SnNi₃S₄ (P4̄3m, #215) was studied in DFT-PBEsol, where its formation enthalpy equals -0.11 eV atom⁻¹.
Within DFT-PBEsol, Ba₂Si₃O₈ (P2₁, #4) (ε_biax = -0.75% in the (001) plane) is found to have a softest optical mode frequency at q = 0 (negative if unstable) of 52.77 1/cm, a direction-averaged optical dielectric constant of 2.890 and a polarization-averaged long-wavelength refractive index of 1.700. When unstrained Ba2Si3O8 (P21/c) is measured, the refractive index is 1.625 (powder, at 589 nm, middle principal value, immersion).
hcp Al (P63/mmc) was studied in EAM (force field), where its θD^el equals 448.7 K. In experiments on Al (Fm-3m), the Debye temperature is 428 K (referred to 0 K).
Within MACE-MPA-0 (machine-learned potential), Y₄AuZn (P4/mmm, #123) is found to have a shear modulus (VRH average) of 25.29 GPa, an isotropic Young's modulus in the Voigt–Reuss–Hill (VRH) scheme of 65.38 GPa, a single-crystal elastic constant C11 of 86.12 GPa, a single-crystal elastic constant C12 of 32.55 GPa, a single-crystal elastic constant C13 of 40.62 GPa and a single-crystal elastic constant C33 of 73.01 GPa.
WRu₃FeSi₅ (P4mm, #99) was studied in MACE-MPA-0 (machine-learned potential), where its formation enthalpy equals -0.43 eV atom⁻¹.
Co₇Ag (P6̄m2, #187) (+1.2% axial strain in the [112̄0] direction) was studied in DFT-PBEsol, where its lattice constant a equals 5.045 Å, its c equals 4.029 Å, its ρ equals 9.650 g/cm3, its nearest-neighbor distance averaged over all atoms equals 2.446 Å, its minimum first-shell distance around Ag equals 2.519 Å and its distance from silver to the furthest atom in its first coordination sphere equals 2.554 Å.
Ir₃GaGe₂ (P6/mmm, #191) (in the unit cell of Co₃GaGe₂) was studied in hybrid DFT (HSE06), where its DOS within ~0.2 eV of EF equals 0.282 states/eV per atom.
Within optB86b-vdW, Nb₆AlSn (Pm3̄, #200) is found to have a theoretical bandgap energy of 0.00 eV.
Within PET-OMat-S+D3(BJ) (machine-learned potential), La₂CCl₂ (P3̄m1, #164) is found to have a single-crystal elastic constant C44 of 13.34 GPa and a ν_VRH of 0.270.
Mg2Pt4B (Cmmm) (at 12 GPa) was studied in WC, where its DOS within ~0.2 eV of EF equals 0.285 states/eV per atom.
Within HSEsol, Pr2O2Se (P-3m1) (on the lattice of Pr2O2S) is found to have a largest local spin magnetic moment μ_spin of 1.878 μB.
Within DFT-PBEsol, dhcp Pd (P6₃/mmc, #194) (remark: doubtful: the differences between the cells may be largely numerical noise or rounding) is found to have a bulk elastic modulus of 206 GPa. Measurements on Pd (fcc, Fm-3m) find a bulk modulus of 193.1 GPa (298 K, derived from single-crystal elastic constants).
Within vdW-DF-C09, GeBi₂Te₄ (R3̄m, #166) (ε_biax = -1% in the (101̄0) plane) is found to have an effective mass of electrons of 0.08 m₀.
TaTiIr₁₀ (Pmmm, #47) (ε_biax = -1% in the (001) plane) was studied in DFT-PBEsol, where its theoretical bandgap energy equals 0.00 eV.
Within MACE-MPA-0+D3(BJ) (machine-learned potential), HgInTeI (P3m1) (-1.6% biaxial strain in the (0001) plane) is found to have an E_strained − E_unstrained of 2.770 meV atom⁻¹ and a ⟨σ∥⟩ (tension positive) of -0.774 GPa.
Within DFT (LDA), C16H12O2Se9 (P-1) (remark: doubtful: it includes the strain energy of another functional's geometry) is found to have a formation enthalpy of 0.11 eV atom⁻¹.
Within G0W0+BSE, SiC₂N₄ (Pn3̄m, #224) (ε_biax = +1.2% in the (111) plane) (remark: doubtful: the result may have an error that comes from the set-up or the analysis) is found to have an energy of the lowest optically active exciton of 5.413 eV, an E_onset (α = 10 μm⁻¹) of 5.308 eV, an optical reflectance for 589 nm light of 5.957 % and an index of refraction at 589 nm of 1.646.
C4O2Se4 (P21/c) (+1.5% biaxial strain in the (010) plane) was studied in EV93, where its effective mass of electrons equals 2.12 m₀.
Within DFT-PBEsol, TiC (P6̄m2, #187) is found to have a DOS within ~0.2 eV of EF of 0.196 states/eV per atom and a ⟨vF⟩ of 2.439 10⁵ m/s.
Within SevenNet-l3i5 (machine-learned potential), LaAg₃Sb₂ (P3̄m1, #164) (remark: without LO-TO splitting) is found to have a maximum zone-center phonon frequency (no LO-TO splitting) of 116 1/cm.
Within DFT (r2SCAN), zircon-type ScPO₄ (I4₁/amd, #141) (+0.8% axial strain in the [100] direction) (remark: doubtful) is found to have an effective mass of electrons of 4.24 m₀.
Within r²SCAN+SOC, Ru₆PtNi₂ (P3̄m1, #164) (under an applied pressure of 3 GPa) is found to have an average volume per atom of 13.1 Å3/atom.
Within PET-OMat-S (machine-learned potential), Pb₂CdSnTe₄ (R3m, #160) (remark: without LO-TO splitting) is found to have a maximum zone-center phonon frequency (no LO-TO splitting) of 129 1/cm.
Within SOGGA, Fe₃Co₃PdNi₅ (Pmm2, #25) is found to have a DOS within ~0.4 eV of EF of 0.847 states/eV per atom, a spin polarization ratio near the Fermi energy of -52.79 % and a largest local spin magnetic moment μ_spin of 2.841 μB.